Calculated properties

When the point defect Sb(Sn) (site 1 of 2) in AuSn2 (#61) (substitution level 1/16) is calculated with r2SCAN+rVV10 (remark: doubtful: it includes the strain energy of another functional's geometry), the substitution energy is 0.03 eV.

When Ti2Pt2SiGe (#115) is calculated with DFT (PBEsol), the highest zone-centre vibration of the computed cell is 355.8 cm⁻¹ and the energy of mixing from TiPtGe and TiPtSi in the F-43m structure is -1.233 meV/atom.

When the neutral point defect As(C) in Nb2CAs MAX phase (32-atom supercell, referenced to the pure elements) is calculated with vdW-DF-C09 (remark: doubtful: it includes the strain energy of another functional's geometry), the defect formation energy is 2.16 eV.

When the point defect Al(Cr) (next to 1 C) in Nb2Cr2CN (#99) (substitution level 1/8) is calculated with DFT (PBEsol), the density of states within about 0.4 eV of the Fermi level is 0.549 states/eV per atom, the net spin moment of the cell is 0.099 μB and the largest spin moment on one atom is 0.048 μB.

When a sheet of CdI2-type MgI2 (1L nanosheet) is calculated with r2SCAN+D3(BJ), the cleavage energy is 0.19 J/m2.

We ran DFT (PBE) on the point defect Cl(O) (next to 1 Nb and 1 Ti) in Ba2TiNbO6 (#123) (with 16.7% chlorine) and found that its density of states within about 0.4 eV of the Fermi level is 0.340 states/eV per atom.

When Ge2N2O(110) surface (#36) (19.7 Å thick film) is calculated with MACE-MPA-0 (machine-learned potential), the surface energy is 1.22 J/m2.

When the point defect La(Mg) in Mg2Zn3O5 (#166) (substitution level 1/8) is calculated with r2SCAN+D3(BJ), the calculated widest gap near the Fermi level is 2.281 eV and the calculated gap between filled and empty levels is 0.000 eV. Measurements on Zn0.6Mg0.4O (alloy, wurtzite, P63mc) find an optical gap of 4.35 eV (film, 298 K, direct-gap plot, excitonic edge, barrier layer, optical transmittance).

When a sheet of 2H β-GaSe (thickness of 2 layers) is calculated with r2SCAN+D3(BJ), the calculated smallest direct gap is 2.032 eV. Measurements on bulk GaSe (P63/mmc) find a smallest direct gap of 1.97 eV (powder, diffuse reflectance).

We ran DFT (PBEsol) on Fe4Co(100) surface (#12) (3.5 Å thick film) (remark: doubtful) and found that its density of states within about 0.2 eV of the Fermi level is 2.009 states/eV per atom.

We ran DFT (PBE) on the point defect O(C) in WC-type TaC (substitution level 1/18) and found that its lattice constant a is 3.048 Å, its lattice constant c is 2.886 Å, its mean distance from the doped site to its 6 nearest neighbours is 2.331 Å and its change in volume per atom is -0.171 %.

When Mn substituting for Zn (site 3 of 3) in MgZn3O4 (Cm) (1 in 18) is calculated with DFT (r2SCAN), the net spin moment of the cell is 5 μB and the largest spin moment on one atom is 3.973 μB.

When MgZnGe2O6 (#15) is calculated with DFT (r2SCAN), the mean electron mass is 0.33 m_e.

When a neutral La-on-Gd antisite in LaGdO3 (P3m1) (under +1% of biaxial strain in the (0001) plane, 30-atom cell, from the pure elements) is calculated with MACE-MPA-0 (machine-learned potential), the defect formation energy is -0.14 eV.

We ran hybrid DFT (HSE06) on the neutral point defect Vac(Te) (site 6 of 7) in Mo2V2SeTe7 (#156) (supercell of 36 atoms) and found that its net spin moment of the cell is 8.113 μB and its largest spin moment on one atom is 2.010 μB.

We ran DFT (PBEsol) on Ba2TiSnO6 (#225) and found that its calculated band gap is 2.98 eV.